formula & symmetry & observed & theory & result \\
\hline
TlCN₂ & P6₃/mmc & - & PET-OMAD-S (machine-learned potential) & Hill shear modulus 13.25 GPa; E_Hill 36.14 GPa; C11 52.85 GPa; C12 32.97 GPa; C13 35.18 GPa; C33 104.2 GPa \\
ZrSnSe₄ (zirconium tin selenide) & P2/m & - & PBE+D3(BJ) & Hill shear modulus 17.00 GPa; E_Hill 43.95 GPa \\
ordered AlSb₀.₈As₀.₂ & R3m & - & SevenNet-l3i5 (machine-learned potential) & Hill shear modulus 17.92 GPa; E_Hill 48.08 GPa; C11 73.88 GPa; C12 36.78 GPa; C13 37.23 GPa; C33 86.41 GPa \\
SnMg₂GeO₆ & R3 & - & DFT-PBEsol & Hill shear modulus 87.87 GPa; E_Hill 223.2 GPa; C11 319.2 GPa; C12 130.6 GPa; C13 81.78 GPa \\
inverse perovskite PbBa₃O & - & - & DFT-PBEsol & Hill shear modulus 27.02 GPa; E_Hill 66.13 GPa; C11 74.31 GPa; C12 22.68 GPa; C44 27.85 GPa; isotropic Poisson ratio (VRH) 0.224 \\
Zr₄C₃N & Pm-3m & - & PET-MAD-S 1.6 (machine-learned potential) & Hill shear modulus 161.6 GPa; E_Hill 386.9 GPa; C11 471.4 GPa; C12 83.50 GPa; C44 143.1 GPa \\
ordered InP₀.₅As₀.₅ & Pm & - & GFN1-xTB (tight binding) & Hill shear modulus 18.79 GPa; E_Hill 51.04 GPa; isotropic Poisson ratio (VRH) 0.358; estimated Vickers hardness (empirical correlation) 2.838 GPa; polycrystalline longitudinal sound velocity 4.079 km s⁻¹; transverse acoustic velocity vT in polycrystalline form 1.917 km s⁻¹ \\
ZnTe & F-43m & shear modulus 23.4 GPa, Young's modulus 61.3 GPa (bulk sample, nanoindentation), C44 31.2 GPa (cubic) & PBE+D3(BJ) & Hill shear modulus 22.63 GPa; E_Hill 59.49 GPa; C44 30.88 GPa \\